Calculated properties

Crystal; Space group; Case; Theory; Remark; Highest zone-center phonon frequency [cm⁻¹]; experimental value
Nb3Fe; Fm-3m; -; MACE-MPA-0 (machine-learned potential); without LO-TO splitting; 234; -
Ba3PCl3; Pm-3m; -; GGA-PBEsol; without LO-TO splitting; 164; -
MnHgSe2; R-3m; -; r²SCAN; without LO-TO splitting; 300; -
K4Br2IClF4; Amm2; -; SevenNet-l3i5 (machine-learned potential); without LO-TO splitting; 294; -
silicon phosphide; P-3m1; +1% biaxial strain in the (0001) plane; rev-vdW-DF2; without LO-TO splitting; 538; unstrained SiP (Cmc21): highest zone-centre phonon = 554 cm⁻¹ (polarised Raman)
SrFePtP2; I-4m2; -; HSE; without LO-TO splitting; 406; -
LZC; R-3; -; r2SCAN+D3(BJ); without LO-TO splitting; 352; -
Ge2Bi2O5; P-3m1; -; rVV10; without LO-TO splitting; 366; -
CsKAg2Te2; P-3m1; -; r²SCAN; without LO-TO splitting; 130; -
Mo2Ge; P4/nmm; -; r²SCAN; without LO-TO splitting; 264; -
CsRb3K2Tl2Te4; Pm; -; PET-OMat-S (machine-learned potential); without LO-TO splitting; 115; -
Al2Sn2Se3S; Fmm2; -1.5% uniaxial strain along [010]; r²SCAN; without LO-TO splitting; 447; -
stannite-type Cu2HgGeS4; -; -0.75% uniaxial strain along [110]; MACE-MPA-0 (machine-learned potential); without LO-TO splitting; 328; -
KSnS3; P-1; -4.5% biaxial strain in the (001) plane, other dimensions held; GGA-PBEsol; without LO-TO splitting; 473; -
Al3Ni2; Cmmm; -; r²SCAN; without LO-TO splitting; 375; -
LaY3Sb2Se2; Pm; -1.5% biaxial strain in the (100) plane; PET-OMAD-S (machine-learned potential); without LO-TO splitting; 192; -
MgGeO3; P21/m; +3.6% biaxial strain in the (001) plane, other dimensions held; SevenNet-0+D3(BJ) (machine-learned potential); without LO-TO splitting; 793; unstrained MgGeO3 (R-3): highest zone-centre phonon = 719 cm⁻¹ (powder, 293 K, Raman spectroscopy)
MgVAsO2F8; Cm; -; HSE06+D3(BJ); without LO-TO splitting; 1182; -
CaLa2Se4; Fd-3m; -; PET-MAD-S 1.6 (machine-learned potential); without LO-TO splitting; 197; -
HfIr; P4/mmm; -; SevenNet-l3i5 (machine-learned potential); without LO-TO splitting; 100; -
SrBi2O6; P-31m; -; HSE; without LO-TO splitting; 598; -
Sc2SnTe4; Cmmm; -; PET-OMat-S (machine-learned potential); without LO-TO splitting; 208; -
Sn3Si7; R3m; on the lattice of Ge3Si7; MACE-MPA-0 (machine-learned potential); without LO-TO splitting; 541; -
VRuO4; Cmmm; -; GGA-PBEsol; without LO-TO splitting; 737; -